DFT results

formula & symmetry & system & functional & remark & calculated band gap [eV] & experiment \\
\hline
hexagonal NiWP$_{2}$ & P6$_{3}$/mmc & (10-10) facet, thickness t = 8.6 Å & LDA & - & 0.00 & - \\
monoclinic Zn$_{4}$SeS$_{3}$ & Cm & - & LDA & - & 1.65 & - \\
rhombohedral rhodium & R-3m & (0001) facet, thickness t = 6.5 Å & HSE06 & - & 0.00 & bulk Rh (Fm-3m): band gap 0 eV (a metal, no gap) \\
Au$_{3}$Sn$_{2}$Sb & - & (110) film, ~13 Å thick, indexed on the ordered crystal's axes, outermost Sn replaced by In & HSE06 & - & 0.00 & - \\
orthorhombic strontium orthosilicate & Fddd & - & DD-r²SCANH & - & 7.33 & - \\
rhombohedral BaRhAg$_{2}$In$_{4}$ & R-3m & (11-20) facet, thickness t = 9.2 Å & HSE06 & - & 0.00 & - \\
tetragonal MgCu$_{4}$P$_{2}$ & P4$_{2}$/mnm & (0 0 1) facet, thickness t = 9.3 Å & r2SCAN & - & 0.00 & - \\
cubic Sr$_{2}$Rh & Fm-3m & (1 1 1) facet, thickness t = 8.3 Å & HISS & - & 0.00 & - \\
orthorhombic FeRh$_{2}$Al$_{8}$ & Immm & (0 0 1) facet, thickness t = 16.0 Å & HSE06 & not the ground state & 0.00 & - \\
tetragonal FeCo$_{5}$Ni$_{2}$ & I4/mmm & (1 0 0) facet, thickness t = 6.9 Å & HSE06 & - & 0.00 & - \\
monoclinic CsTlO$_{2}$ & C2/m & - & HSE06 & - & 2.15 & - \\
monoclinic Ti$_{2}$ZrMoSe$_{8}$ & C2/m & sheet, N = 2 layers & rVV10 & - & 0.00 & - \\
Zr8Cu & I4/mmm & (001) surface, 6.3 Å film & r2SCAN & - & 0.00 & - \\
TaNbW2 & Fm-3m & (110) surface, 6.8 Å film & r2SCAN & - & 0.00 & - \\
monoclinic Pb$_{4}$SeS$_{2}$ & C2/m & - & r2SCAN & - & 0.00 & - \\
orthorhombic cesium tetrabromogallate & Pnma & (1 0 0) facet, thickness t = 18.2 Å & HSE12 & - & 5.10 & - \\
monoclinic Hf$_{2}$Zr$_{2}$TiSe$_{10}$ & Cm & sheet, 1L & r²SCAN+D3(BJ) & - & 0.46 & - \\
tetragonal BaCuS$_{2}$ & P4/mmm & - & PBEsol & - & 0.00 & - \\
orthorhombic YNiGa$_{2}$ & Cmcm & - & SOGGA & - & 0.00 & - \\
W2RuNi2Si4 & P3m1 & (11-20) surface, 5.9 Å film & HSE06 & - & 0.00 & - \\
monoclinic Fe$_{2}$Se$_{2}$S & C2 & - & PBEsol+SOC & - & 0.00 & - \\
tetragonal TaTi$_{5}$In$_{2}$ & I4/mmm & - & r²SCAN+rVV10+SOC & - & 0.00 & - \\
Li4Y3LuPt4Ge4 & P-43m & - & MGGAC & - & 0.87 & - \\
alpha-vanadium pentoxide & Pmmn & (1 0 0) facet, thickness t = 8.8 Å & LDA & - & 1.44 & bulk V2O5 (orthorhombic alpha-V2O5, Pmmn): optical gap 2.47 eV (powder, UV-Vis absorption) \\